First-principles data

formula & symmetry & system & functional & remark & result & measured \\
\hline
GeTeSe4 & Cmmm & - & rSCAN & - & density of states within about 0.2 eV of the Fermi level 0.535 states/eV per atom & - \\
Ir2RuW & Pmm2 & under uniaxial strain of +1% in the [001] direction & r2SCAN+rVV10 & - & density of states within about 0.2 eV of the Fermi level 0.532 states/eV per atom; mean Fermi velocity 5.349 10⁵ m/s & - \\
MnZnTe2 & R3m & - & PBEsol & not the ground state & net moment 1.24 μB/atom & - \\
NbRuPb2O6 & P4/mmm & -2% isotropic strain within the (001) plane & PBE & - & volume 12.8 Å³/atom & - \\
ordered Ge0.5Si2.5N4 & Pm & -3.6% isotropic strain within the (100) plane & GFN1-xTB (tight binding) & - & energy relative to the unstrained cell 32.41 meV/atom; mean in-plane stress, positive in tension -12.81 GPa & - \\
TaCaO3 & I4/mcm & - & PBE & - & energy of formation -2.81 eV/atom & - \\
B5NP2As2 & R3m & - & CHGNet 0.3.0 (machine-learned potential) & - & volume 11.5 Å³/atom & - \\
α-Bi2O3 & - & +1.5% isotropic strain within the (010) plane & r2SCAN & - & longest distance from O to its first shell of neighbours 2.640 Å; strain normal to the (010) plane -1.536 % & - \\
Bi2Na3 & C2/c & under uniaxial strain of -1.2% in the [100] direction & PBE & - & calculated band gap 0.00 eV & - \\
ZrPbO3 & P4mm & - & LDA & - & volume 14.0 Å³/atom & ZrPbO3 (Pbam): volume 14.27 Å³/atom (100 K, diffraction) \\
NiCoPAs & Pmm2 & - & TPSS & - & density of states within about 0.2 eV of the Fermi level 0.591 states/eV per atom & - \\
TaSiC2 & P63mc & - & MACE-MPA-0 (machine-learned potential) & without LO-TO splitting & top optical phonon 611 cm-1 & - \\